Calculated properties

At the r2SCAN+rVV10 level, the (100) face of ordered Mg₀.₂₅Zn₀.₇₅S (No. 215) shows a surface energy of 0.9 J/m².
According to revTPSS, Mn5B6 (Cmmm) (remark: the magnetic order is undecided) has a largest atomic moment of 1.74 μB, a magnetisation of 0.00 T, a size of the spin polarisation at Fermi level of 0.00 % and a lead of parallel spins over the best other order of -4 meV per magnetic atom.
According to DFT (r2SCAN), Sc3P2 (Pnma) (remark: the magnetic order is undecided) has a magnetic moment of 0.2 μB per atom.
At the DFT (r2SCAN) level, GeSi₂S₆ (No. 15) shows a shear modulus of 20 GPa and a Young's modulus of 49 GPa.
According to DFT (r2SCAN), KGeON (No. 29) has a shear modulus of 38 GPa and a Young's modulus of 100 GPa.
According to DFT (r2SCAN), Ni₁₂Y₂Ge₇ (No. 174) has a magnetic moment of 0.0 μB per atom.
At the DFT (r2SCAN) level, Sr₂SiS₄ (No. 11) shows a calculated band gap of 3.4 eV. When it is measured, the band gap is 4.35 eV (monoclinic P21/m, powder, diffuse reflectance).
At the DFT (r2SCAN) level, BiIrZr (No. 216) shows a relative energy of the PbFCl-type form of 246 meV per atom.
At the hybrid DFT (HSE06) level, K₂CsSb (No. 225) shows a calculated band gap of 1.8 eV. As measured, it has a band gap of 1.0 eV.
At the DFT (PBEsol) level, Al₃FeY₃Si₂ (No. 189) shows a density of 4.59 g/cm³, an energy above competing phases of 1 meV/atom and a states at Fermi level of 0.40 per eV per atom.
At the AFQMC on cohesion (with the RPA's size correction) level, Li3SbO4 (P2/c) shows a cohesive energy by AFQMC of 4.38 eV per atom and a share of the cohesive energy that comes from correlation of 42 %.
According to DFT (r2SCAN), Sc3AsN (Cmcm) has a formation energy of -1.5 eV per atom.
At the DFT (r2SCAN) level, Fe3Co4Ge2 (P-3m1) shows a volume of 12 Å³ per atom.
According to the RPA on the volume (on PBEsol's orbitals), ZrGaNaO₄ (No. 26) has a volume by the RPA of 11.27 Å³ per atom.
According to derived from diffusion Monte Carlo on cohesion (with LDA's fixed nodes) and from the RPA on formation and cohesion (on r2SCAN's orbitals), AlSr₃O₄F (No. 140) has a shortfall of the RPA's cohesive energy of 0.24 eV per atom.
At the hybrid DFT (HSE06) level, Ba4Zr3O10 (I4/mmm) shows a calculated least direct gap of 4.89 eV.
According to DFT (r2SCAN), Mg4PtCu (I422) has a mass that the first step gives off as Mg of 3.4 %.
According to DFT (r2SCAN), rock-salt ScSe (Fm-3m) has a formation energy of -1.8 eV per atom.
According to r2SCAN+U+rVV10, sarcopside-type Ni₃P₂O₈ (remark: the magnetic order is undecided) has a magnetic moment of 0.2 μB per atom.
According to DFT (r2SCAN), CrB-type ScSi (No. 63) has a density of 3.36 g/cm³, an energy above competing phases of -79 meV/atom, a cohesive energy of 5.21 eV/atom and a states at Fermi level of 0.49 per eV per atom. Experiment gives ScSi (Cmcm) a density of 3.36 g/cm³ (CrB type).
At the spin-polarised G0W0@HSE06 (with r2SCAN+U's spin-orbit coupling added) level, VZnP₂S₆ (No. 5) shows a splitting of the conduction edge between the spins by G0W0 from HSE06 with spin-orbit coupling of 0.00 eV, a band gap by G0W0 from HSE06 with spin-orbit coupling of 2.96 eV and a margin from the conduction edge up to the lowest empty d level by G0W0 from HSE06 with spin-orbit coupling of 0.77 eV.
At the DFT (r2SCAN) level, InNaO (No. 12) shows a volume of 18 Å³ per atom.
At the AMSET (on r2SCAN's bands) level, ullmannite-type IrSbSe shows a mobility of electrons in the cell of 42.1 cm²/(V s) and a mobility of holes in the cell of 203.1 cm²/(V s).
According to DFT (r2SCAN), NaIO₃ (No. 62) has a formation energy of -1.0 eV per atom. Experimentally, it has a formation enthalpy of -481.8 kJ/mol (298.15 K, National Bureau of Standards evaluation of thermochemical measurements).